First-principles data

formula; space group; system; functional; remark; result; expt.
α-PbO; P4/nmm; +1% uniaxial strain along [110]; rVV10; -; volume 20.8 Å3/atom; unstrained PbO (P4/nmm): volume = 19.83 Å³/atom (295 K, diffraction)
W3ZrS6Te2; Imm2, orthorhombic; -1% uniaxial strain parallel to [001]; r²SCAN+D3(BJ); -; "cell parameter a 3.346 Å; lattice constant b 25.95 Å; c-axis lattice parameter 5.749 Å; crystal density 7.254 g cm⁻³; mean distance to the closest neighbouring atom 2.472 Å; shortest Te–neighbor distance in the first coordination shell 2.721 Å"; -
CoPtAl2; P21, monoclinic; +1.5% uniaxial strain parallel to [100]; HSE06; -; "density of electronic states g(E) within roughly 0.2 eV on either side of the Fermi level 0.167 states/eV per atom; spin polarisation of the electronic states near the Fermi level -41.52 %; maximum site-projected spin moment 1.540 Bohr magnetons"; -
MoPd2; Cmcm, orthorhombic; -; r2SCAN; -; volume 14.9 Å3/atom; -
SrSnS3; Cmcm, orthorhombic; -; PET-MAD-S 1.6 (machine-learned potential); -; lowest zone-center optical phonon frequency (negative if imaginary) 63.81 cm^-1; -
Pb2CdSnS4; Pmm2, orthorhombic; -; SevenNet-0 (machine-learned potential); without LO-TO splitting; maximum zone-center phonon frequency (no LO-TO splitting) 240 cm^-1; -
CaCd2SSe2; Imm2, orthorhombic; -; PET-OMat-S (machine-learned potential); -; volume 30.4 Å3/atom; -
Sr2RhFeGe2; P-4m2, tetragonal; -; SevenNet-0 (machine-learned potential); -; volume 22.7 Å3/atom; -